Calculated properties

RhPtBe$_2$ intermetallic [Fm-3m] | r2SCAN meta-GGA | volume: 11 Å³ per atom
CdSb$_2$Se$_4$ [R-3m] | r²SCAN+rVV10 | volume: 26 Å³ per atom
CaAl$_2$S$_4$ (calcium thioaluminate) [I-4] | r2SCAN meta-GGA | volume: 23 Å³ per atom
Li$_2$GeS$_3$ (lithium metathiogermanate) [Cmc2$_1$] | r2SCAN meta-GGA | volume: 20 Å³ per atom
rubidium lithium gallium fluoride (Rb$_2$LiGaF$_6$) [P4/mmm] | r2SCAN meta-GGA | volume: 14 Å³ per atom [experiment: Rb2LiGaF6 (R-3m): volume = 14.17 Å³/atom (diffraction)]
potassium gold antimonide (K$_2$AuSb) [Cmcm] | GGA-PBEsol | volume: 33 Å³ per atom
barium bismuth antimonide (Ba$_3$Bi$_5$Sb$_4$) [P4/mmm] | r²SCAN+rVV10 | volume: 32 Å³ per atom
K$_2$TcCl$_6$ (potassium hexachlorotechnetate(IV)) [Fm-3m] | r²SCAN+rVV10 | volume: 25 Å³ per atom
LaBi3O4S2 [Amm2] | GGA-PBEsol | volume: 18 Å³ per atom
K$_2$Mg$_8$Cd$_9$ intermetallic [R-3m] | r2SCAN meta-GGA | volume: 24 Å³ per atom
calcium zirconium nitride (CaZr$_2$N$_3$) [Immm] | r2SCAN meta-GGA | volume: 13 Å³ per atom
La$_4$PdTl$_{12}$ intermetallic [P4/mmm] | r2SCAN meta-GGA | volume: 28 Å³ per atom
lithium titanium hydride (LiTi$_2$H$_5$) [P3m1] | GGA-PBE | volume: 8 Å³ per atom
AlVO4 [P3121] | GGA-PBEsol | volume: 17 Å³ per atom
PO2 [Pnma] | HSE06 hybrid DFT | volume: 13 Å³ per atom
sodium barium arsenide (Na$_4$BaAs$_2$) [R-3m] | r²SCAN+rVV10 | volume: 27 Å³ per atom
Hf3SiO8 [Cm] | r2SCAN meta-GGA | volume: 11 Å³ per atom
Rb$_2$ZrO$_3$ (rubidium metazirconate) [Cmc2$_1$] | r2SCAN meta-GGA | volume: 23 Å³ per atom
lithium palladium hydride (LiPdH) [P4/mmm] | GGA-PBEsol | volume: 10 Å³ per atom
In3AsSe2S [R3m] | HSE06+D3 | volume: 26 Å³ per atom
NbSCl [P-3m1] | r²SCAN+D4 | volume: 20 Å³ per atom
Li$_6$BAs$_3$ [R-3c] | r²SCAN+D4 | volume: 16 Å³ per atom
Cu$_3$AsS$_4$ [Pmn2$_1$] | HSE06 hybrid DFT | volume: 19 Å³ per atom [experiment: volume = 18.27 Å³/atom (diffraction)]
hexagonal perovskite barium nickel trioxide | r²SCAN+rVV10 | volume: 13 Å³ per atom [experiment: volume = 13.20 Å³/atom (diffraction)]